First-principles data

Crystal & Space group & System & Theory & Average volume per atom [Å³/atom] & lab value \\
\hline
monoclinic Mg2Rh2Ge & C2/m & - & r2SCAN meta-GGA & 16.8 & - \\
tetragonal CuGaGe & P4/nmm & - & optB86b-vdW & 16.7 & - \\
monoclinic Rb2MgZnSTe2 & Cm & - & DFT (PBEsol) & 31.8 & - \\
HgZn2Sn2Te5 & Imm2 & - & r2SCAN meta-GGA & 27.9 & - \\
trigonal ZrSSe & P-3m1 & - & vdW-DF3-opt2 & 23.7 & - \\
tetragonal RbCl2F & P4/mmm & uniaxial [100] strain of -0.5% & B3LYP & 28.9 & - \\
hexagonal ScTa3 & P63/mmc & - & CHGNet 0.3.0 (machine-learned potential) & 19.5 & - \\
AlN & P63/mmc & - & PET-OMat-S (machine-learned potential) & 8.6 & AlN (P63mc): volume = 10.43 Å³/atom (diffraction) \\
trigonal IrCu3Ag2 & P-3m1 & - & DFT (PBEsol) & 13.7 & - \\
zinc-blende MgSe & - & +0.8% equibiaxial strain in (001) & DFT (PBEsol) & 26.3 & - \\
HfSc3Ta4Ga4 & I4mm & -3% uniaxial strain along [100] & SevenNet-0 (machine-learned potential) & 19.3 & - \\
MgZrPdAl & F-43m & - & OFR2 & 17.5 & - \\
monoclinic NbW4Mo & C2/m & under 2 GPa pressure & PET-OMAD-S (machine-learned potential) & 15.8 & - \\
pirquitasite (Ag2ZnSnS4) & I-4 & - & DFT-LDA & 21.6 & - \\
tetragonal Li2CdI4 & P-42m & +1.2% equibiaxial strain in (001) & r²SCAN+D3(BJ)-ATM & 36.3 & - \\
trigonal ordered ZrS0.5Se0.5Te & P3m1 & - & rVV10 & 27.8 & - \\
cubic Mg3NiO4 & Pm-3m & - & r2SCAN meta-GGA & 9.2 & - \\
trigonal TiAg & P-3m1 & 2/2 superlattice & EAM (force field) & 17.7 & TiAg (P4/mmm): volume = 17.17 Å³/atom (diffraction) \\
monoclinic Zn6Te5Se & Cm & - & Stillinger-Weber (force field) & 27.4 & - \\
Hg4S3Te & P-4m2 & - & r2SCAN meta-GGA & 28.2 & - \\
orthorhombic TaW2Ti & Imm2 & - & HSE06 hybrid DFT & 16.5 & - \\
rhombohedral GePTe3 & R-3 & - & HSE06+D3(BJ) & 27.0 & - \\
TaNb3AsSb3 & Pmm2 & - & HSE06 hybrid DFT & 20.0 & - \\
rhombohedral ordered TiPtGe0.5Si0.5 & R3m & - & r²SCAN+rVV10 & 17.1 & - \\